Simulation summary

compound  symmetry  system  functional  average volume per atom [Å³ per atom]  measured
spinel ZnIn2O4  Fd-3m  -  GGA-PBEsol  12.7  -
monoclinic nickel zinc germanide (Ni3Zn3Ge2)  Pm  (001) biaxial strain, ε = +1%  PET-OMat-S (machine-learned potential)  13.1  -
monoclinic RbBSe3  P2_1/c  (100) biaxial strain, ε = -0.8%  PET-OMAD-S (machine-learned potential)  26.3  unstrained RbBSe3 (P21/c): volume = 26.77 Å³/atom (diffraction)
SnSi2O6  C222  -  LDA  15.8  -
trigonal CSi5  P3m1  -  LDA  16.1  -
hexagonal BaVSe3  -  (0001) biaxial strain, ε = +3%  GGA-PBE  26.7  unstrained BaVSe3 (P63/mmc): volume = 24.87 Å³/atom (diffraction)
orthorhombic Co2IrAl intermetallic  Immm  -  PET-OMat-S (machine-learned potential)  12.6  -
ScGaO3  R32  -  GGA-PBE  11.1  -